Computed values

DFT (PBEsol) run on HfSiC2 [P6_3mc, #186] finished: formation energy per atom = 0.01 eV per atom
r2SCAN+SOC run on PaIr3 [Pm-3m], +2.4% biaxial strain in the (001) plane, other dimensions held finished: DOS near EF (about ±0.2 eV) = 0.463 states/eV per atom, average Fermi velocity = 5.868 10⁵ m/s, elastic strain energy = 35.19 meV/atom, average in-plane stress (tensile positive) = 13.16 GPa
MACE-MPA-0 (machine-learned potential) run on Sr2MnMoO6 [Fm-3m], at 2 GPa finished: volume per atom = 13.3 A^3/atom [lab value: Sr2MnMoO6 (P21/c) at ambient pressure: volume = 12.81 Å³/atom (diffraction)]
B3LYP run on Bi2FeAlO6 [R3, #146] finished: calculated band gap = 3.30 eV
DFT (PBEsol) run on GePbCSn [P3m1, #156] finished: a = 3.517 angstrom, lattice parameter c = 16.28 angstrom, theoretical density = 7.820 g/cm3, average nearest-neighbour interatomic distance = 2.466 angstrom
DFT (PBE) run on Zr3Ti5Si8 [Pmm2, #25], at 6 GPa finished: calculated band gap = 0.00 eV
GFN1-xTB (tight binding) run on Si4GeC2Sn [Pm, #6], +4.5% (100) biaxial strain finished: volume per atom = 17.4 A^3/atom
DFT (PBEsol) run on CsCu2Br3 [Cmcm, #63], ε_[010] = -0.5%, uniaxial finished: volume per atom = 28.0 A^3/atom [lab value: unstrained CsCu2Br3 (Cmcm): volume = 29.52 Å³/atom (diffraction)]